Simulation summary

[DFT-PBEsol] MnFeCoPd [Pmm2], on the lattice of MnFeCoNi: total magnetic moment per atom = 0.00 μ_B/atom
[DFT-r2SCAN] germanium selenide, free-standing 2D crystal: electron affinity χ = 3.26 eV
[DFT-PBE] Al8 Eu1 Sr1 [Cmmm], ε_biax = -3% in the (001) plane: mean atomic volume = 21.0 A^3/atom
[MACE-MPA-0+D3(BJ) (machine-learned potential)] Ag1 As1 Bi1 I1 [R3m]: mean atomic volume = 27.8 A^3/atom
[DFT-PBE] L21 Ni2MnGa: lattice parameter a = 5.808 angstrom, ρ_calc = 8.204 g/cm3, average nearest-neighbor distance = 2.515 angstrom, shortest Ga–neighbor distance in the first coordination shell = 2.515 angstrom, longest Ga bond length in the first coordination shell = 2.515 angstrom; vs observed: a = 5.78 Å (austenite), density 8.22 g/cm³ (L2_1, single crystal, X-ray density from cell with a = 5.805 A, X-ray diffraction)
[PET-OMAD-S (machine-learned potential)] 6H-zinc sulfide: mean atomic volume = 19.2 A^3/atom; vs observed: ZnS (8-layer polytype, P63mc): volume 19.71 Å³/atom (diffraction)
[rigid-ion Morse (force field)] Ge1 O6 Si2 [C2], ε_biax = +1.6% in the (100) plane, all other strains zero: energy difference ΔE with respect to the unstrained lattice = 1.491 meV per atom, mean in-plane stress (negative in compression) = 1.040 GPa
[DFT (LDA)] K2BiAsSnS6 [P3], +3% biaxial strain in the (0001) plane: effective mass of electrons = 0.75 m0
[GFN1-xTB (tight binding)] Si3 Sn1 [R3m]: lowest optical-branch frequency at the BZ center (negative for an imaginary mode) = 58.02 cm^-1
[HSE06@PBE] orthorhombic silver sulfate, ε_biax = -2% in the (100) plane: theoretical VBM–CBM gap = 3.04 eV; vs observed: Ag2SO4 (Fddd): optical gap 3.86 eV (at room temperature, by diffuse reflectance, on a polycrystalline sample)
[DFT (LDA)] Zn4GeSi3P8 [P-4]: theoretical VBM–CBM gap = 1.15 eV
[HSE06@PBE] yttrium oxide [P-3m1], in the unit cell of La2O3: theoretical VBM–CBM gap = 4.87 eV; vs observed: unstrained Y2O3 (Ia-3): band gap 5.6 eV (approximate value)
[DFT-PBEsol] Hg1 O1 Se1 Zn1 [P3m1]: formation energy = -0.41 eV/atom
[DFT-PBE] magnesium tin nitride [R3m]: lowest optical-branch frequency at the BZ center (negative for an imaginary mode) = 122.7 cm^-1
[DFT-PBEsol] SnGe5N8 [R-3m] (remark: doubtful: it includes the strain energy of another functional's geometry): formation energy = 0.02 eV/atom
[PBE+D3(BJ)] GaAlAs2 [Pmn21]: mean atomic volume = 23.3 A^3/atom